DFT results

formula & symmetry & system & theory & calculated min. direct gap [eV] & observed \\
\hline
CsCl-type ammonium chloride & P-43m & - & PBE0 & 7.12 & - \\
arsenic triiodide & R-3 & geometry optimized at the r²SCAN+rVV10 level & G0W0@PBE & 3.02 & - \\
lanthanum oxytelluride & I4/mmm & - & HSEsol & 3.02 & - \\
Tl6SI4 & P4/mnc & - & DFT-HSE06 & 2.34 & band gap 2.04 eV (direct) \\
tetraindium triselenide & Pnnm & - & LAK & 0.92 & band gap 0.65 eV (approximate) \\
forsterite (Mg2SiO4) & Pnma & - & DFT-HSE06 & 6.70 & band gap 7.8 eV (forsterite) \\
lanthanum copper oxyselenide & P4/nmm & - & DFT-HSE06 & 2.69 & band gap 2.8 eV (powder, diffuse reflectance absorption edge) \\
AsSeI & P21/c & geometry optimized at the r²SCAN+rVV10 level & G0W0@r2SCAN & 2.30 & - \\